1. Pb₃Ti₂SnO₉ (Cm): MACE-MPA-0 (machine-learned potential) lowest zone-center optical phonon frequency (negative if imaginary) 40.44 cm^-1
2. Mn2ZrTiO6 (R3), -0.75% biaxial strain in the (0001) plane: LDA atomic volume 11 Å3/atom
3. SrAl₂TiO₆ (I4̄2m): r2SCAN+rVV10 (remark: doubtful: it includes the strain energy of another functional's geometry) enthalpy of formation -3.2 eV per atom
4. In₃GaS₄ (Pm): r2SCAN+D3(BJ) calculated band gap 1.3 eV
5. GaAlO₃ (R3̄): PBE (remark: without LO-TO splitting) top zone-centre optical mode 685 cm^-1
6. BaAl₂HfO₆ (P4/mmm), under an applied pressure of 5 GPa: HSE06@PBE calculated smallest valence-to-conduction band gap at the same k-point 4.376 eV
7. Au₃In₂Sn₃ (Pm), -1.2% (010) biaxial strain: PBE cell parameter a 6.748 Å, unit-cell edge length b 4.035 Å, c lattice constant 7.520 Å, mass density 9.802 g/cm^3, mean nearest-neighbour distance 2.866 Å, shortest Sn nearest-neighbour distance 2.788 Å
8. anatase TiO2 (I41/amd), -1% biaxial strain in the (110) plane: Buckingham (force field) atomic volume 11 Å3/atom; vs lab value: unstrained TiO2 (I41/amd): volume 12.01 Å³/atom (diffraction)